Calculated properties

| formula | symmetry | system | method | remark | result | expt. |
|---|---|---|---|---|---|---|
| Tl2MnCl5Br | I4mm | - | DFT (PBEsol) | - | mean electron effective mass 0.67 electron masses | - |
| PdNiO2 | No. 166 | - | r²SCAN+SOC | - | density of states within about 0.2 eV of the Fermi level 0.586 states/eV per atom; mean Fermi velocity 3.070 10⁵ m/s | - |
| RuPtCoNi5 | No. 123 | - | DFT-LDA | - | density of states within about 0.2 eV of the Fermi level 1.652 states/eV per atom; spin polarisation near the Fermi level -12.99 %; largest spin moment on one atom 1.616 μB | - |
| LaNiO2 | P4/mmm | -3% biaxial strain in the (100) plane, other dimensions held | DFT (PBEsol) | - | net magnetic moment 0.00 μB per atom | - |
| CdO | No. 225 | - | hybrid DFT (HSE06) | without LO-TO splitting | highest zone-center phonon frequency 249 cm⁻¹ | highest zone-centre phonon = 262 cm⁻¹ (rocksalt, infrared measurements) |
| Ca2NiPtGa | No. 44 | P = 4.5 GPa | r²SCAN+rVV10 | - | volume 18.9 Å³ per atom | - |
| CrSi2 | P4/mmm | - | DFT (r2SCAN) | not the ground state | density 4.420 g/cm³; mean distance to the nearest neighbour 2.389 Å; lattice constant a 2.735 Å; lattice constant c 5.433 Å; mean distance from the Cr site to its 8 nearest neighbours 2.474 Å | CrSi2 (P6222): density = 4.99 g/cm³ (298 K, X-ray density) |
| ScTiPt4Al2 | No. 123 | - | DFT (PBEsol) | - | volume 15.4 Å³ per atom | - |
| Ta2O5 | No. 65 | (100)-plane biaxial strain: +3.6%, cell clamped out of plane | DFT (r2SCAN) | - | computed smallest direct gap 3.028 eV | unstrained Ta2O5 (Amm2): band gap = 4.0 eV (powder, diffuse reflectance) |
| K2CaSnS4 | P2/m | - | hybrid DFT (HSE06) | - | computed band gap 1.55 eV | - |
| Sn5CdS6 | No. 12 | fixed Pb5CdS6 cell | WC | - | computed smallest direct gap 0.506 eV | - |
| MgAgInSn | No. 8 | - | DFT (r2SCAN) | - | density of states within about 0.2 eV of the Fermi level 0.289 states/eV per atom; mean Fermi velocity 6.908 10⁵ m/s; Drude plasma energy (mean over directions) 4.729 eV; resistivity times mean free path, ρλ (mean over directions) 20.63 10⁻¹⁶ Ω m² | - |